{"compound": "AgZnInTe3", "space_group": "I-42d", "system": "temperature: 300", "method": "r²SCAN", "lattice thermal conductivity along the c axis at 300 K (BTE, r2SCAN) [W/m·K]": 1.90}
{"compound": "Al4SiC4", "space_group": "Pnma", "system": "temperature: 300", "method": "r²SCAN+rVV10", "lattice thermal conductivity along the c axis at 300 K (BTE, r2SCAN) [W/m·K]": 16.90}
{"compound": "Ga4GeSb2Se", "space_group": "I-4", "system": "temperature: 300", "method": "r²SCAN+rVV10", "lattice thermal conductivity along the c axis at 300 K (BTE, r2SCAN) [W/m·K]": 9.47}
{"compound": "Zn2HfO4", "space_group": "P4_122", "system": "temperature: 300", "method": "r²SCAN", "lattice thermal conductivity along the c axis at 300 K (BTE, r2SCAN) [W/m·K]": 4.34}
{"compound": "Ag2InAlSe4", "space_group": "I-4", "system": "temperature: 300", "method": "r²SCAN", "lattice thermal conductivity along the c axis at 300 K (BTE, r2SCAN) [W/m·K]": 0.59}
{"compound": "ZnSnSbP", "space_group": "I2_12_12_1", "system": "temperature: 300", "method": "r²SCAN+rVV10", "lattice thermal conductivity along the c axis at 300 K (BTE, r2SCAN) [W/m·K]": 10.86}
{"compound": "Zn4Se3S", "space_group": "I-42m", "system": "temperature: 300", "method": "r²SCAN+rVV10", "lattice thermal conductivity along the c axis at 300 K (BTE, r2SCAN) [W/m·K]": 18.36}
{"compound": "Sc2OSe2", "space_group": "Pnma", "system": "temperature: 300", "method": "r²SCAN", "lattice thermal conductivity along the c axis at 300 K (BTE, r2SCAN) [W/m·K]": 2.66}
{"compound": "hafnium oxide (HfO2)", "space_group": "Pbcn", "system": "temperature: 300", "method": "r²SCAN", "lattice thermal conductivity along the c axis at 300 K (BTE, r2SCAN) [W/m·K]": 15.19, "experiment": "HfO2 (monoclinic, P21/c): thermal conductivity = 1.67 W/(m K) (311 K)"}
{"compound": "delafossite CuAlO2", "space_group": "R-3m", "method": "r²SCAN", "lattice thermal conductivity along the c axis at 300 K (BTE, r2SCAN) [W/m·K]": 74.78, "phonon MFP at 50% of cumulative κL at 300 K from the Boltzmann transport equation with r2SCAN [nm]": 83.4, "isotopically pure average lattice thermal conductivity at 300 K (r2SCAN, BTE) [W/m·K]": 63.33, "r2SCAN BTE 4ph share of heat-carrying phonon scattering at T = 300 K [%]": 9.0, "κL along the highest-κ direction at 300 K (r2SCAN, BTE) [W/m·K]": 74.78, "experiment": "thermal conductivity = 3.5 W/(m K) (delafossite, 298 K, bulk material)"}
{"compound": "InAsSe", "space_group": "Pnma", "system": "temperature: 300", "method": "r²SCAN+rVV10", "lattice thermal conductivity along the c axis at 300 K (BTE, r2SCAN) [W/m·K]": 1.72}
{"compound": "Li2Mg2Ge5O13", "space_group": "P-1", "system": "temperature: 300", "method": "r²SCAN", "lattice thermal conductivity along the c axis at 300 K (BTE, r2SCAN) [W/m·K]": 1.45}
{"compound": "ZnAlSbTe", "space_group": "Pmn2_1", "system": "temperature: 300", "method": "r²SCAN+rVV10", "lattice thermal conductivity along the c axis at 300 K (BTE, r2SCAN) [W/m·K]": 14.73}
{"compound": "GaAlSb2", "space_group": "I-42d", "system": "temperature: 300", "method": "r²SCAN+rVV10", "lattice thermal conductivity along the c axis at 300 K (BTE, r2SCAN) [W/m·K]": 39.77}
{"compound": "AgCuHgSiS4", "space_group": "Pc", "system": "temperature: 300", "method": "r²SCAN", "lattice thermal conductivity along the c axis at 300 K (BTE, r2SCAN) [W/m·K]": 0.68}
{"compound": "Cd3BeTe4", "space_group": "I-42m", "system": "temperature: 300", "method": "r²SCAN", "lattice thermal conductivity along the c axis at 300 K (BTE, r2SCAN) [W/m·K]": 3.85}
{"compound": "ordered Mg0.5Zn0.5S", "space_group": "Pna2_1", "system": "temperature: 300", "method": "r²SCAN+rVV10", "lattice thermal conductivity along the c axis at 300 K (BTE, r2SCAN) [W/m·K]": 13.57}
{"compound": "MgGa2SiN4", "space_group": "Pmn2_1", "system": "temperature: 300", "method": "r²SCAN", "lattice thermal conductivity along the c axis at 300 K (BTE, r2SCAN) [W/m·K]": 77.95}
{"compound": "tetradymite-type Bi2Te2Se", "system": "temperature: 300", "method": "r²SCAN+rVV10", "lattice thermal conductivity along the c axis at 300 K (BTE, r2SCAN) [W/m·K]": 0.71, "experiment": "thermal conductivity = 0.013 W/(cm K) (300 K, lattice part, n-type)"}
{"compound": "ScB3O6", "space_group": "Ibam", "system": "temperature: 300", "method": "r²SCAN", "lattice thermal conductivity along the c axis at 300 K (BTE, r2SCAN) [W/m·K]": 9.85}
{"compound": "SnV4O12", "space_group": "P-1", "system": "temperature: 300", "method": "r²SCAN+rVV10", "lattice thermal conductivity along the c axis at 300 K (BTE, r2SCAN) [W/m·K]": 2.25}
{"compound": "Hg2ZnS3", "space_group": "Cc", "system": "temperature: 300", "method": "r²SCAN+rVV10", "lattice thermal conductivity along the c axis at 300 K (BTE, r2SCAN) [W/m·K]": 0.68}
{"compound": "InGeTe", "space_group": "R-3m", "method": "r²SCAN+rVV10", "remark": "without scattering by electrons", "lattice thermal conductivity along the c axis at 300 K (BTE, r2SCAN) [W/m·K]": 1.70}
{"compound": "Cu2MgSiSe3S", "space_group": "Cm", "method": "r²SCAN", "lattice thermal conductivity along the c axis at 300 K (BTE, r2SCAN) [W/m·K]": 4.67}
{"compound": "InSiTe3", "space_group": "R-3", "system": "temperature: 300", "method": "r²SCAN+rVV10", "lattice thermal conductivity along the c axis at 300 K (BTE, r2SCAN) [W/m·K]": 0.84, "experiment": "InSiTe3 (P-3): thermal conductivity = 0.75 W/(m K) (polycrystal, 95% dense, 295 K, laser flash)"}
{"compound": "ordered MgTe0.75Se0.25", "space_group": "P-43m", "system": "temperature: 300", "method": "r²SCAN+rVV10", "lattice thermal conductivity along the c axis at 300 K (BTE, r2SCAN) [W/m·K]": 11.03}
{"compound": "AgMg2InS4", "space_group": "Pmn21", "system": "temperature: 300", "method": "r²SCAN", "lattice thermal conductivity along the c axis at 300 K (BTE, r2SCAN) [W/m·K]": 2.56}
{"compound": "ordered Hg0.25Zn0.75Te", "space_group": "I-42m", "system": "temperature: 300", "method": "r²SCAN+rVV10", "lattice thermal conductivity along the c axis at 300 K (BTE, r2SCAN) [W/m·K]": 2.56}
{"compound": "Ga2GeS", "space_group": "I-42d", "system": "temperature: 300", "method": "r²SCAN", "lattice thermal conductivity along the c axis at 300 K (BTE, r2SCAN) [W/m·K]": 9.32}
{"compound": "ordered Cd0.8Zn0.2Te", "space_group": "I-4", "system": "temperature: 300", "method": "r²SCAN", "lattice thermal conductivity along the c axis at 300 K (BTE, r2SCAN) [W/m·K]": 4.22}
{"compound": "Mg2ZnTe3", "space_group": "Cmc2_1", "system": "temperature: 300", "method": "r²SCAN", "lattice thermal conductivity along the c axis at 300 K (BTE, r2SCAN) [W/m·K]": 10.84}
{"compound": "hexagonal yttrium oxysulfide", "system": "temperature: 300", "method": "r²SCAN", "lattice thermal conductivity along the c axis at 300 K (BTE, r2SCAN) [W/m·K]": 12.54}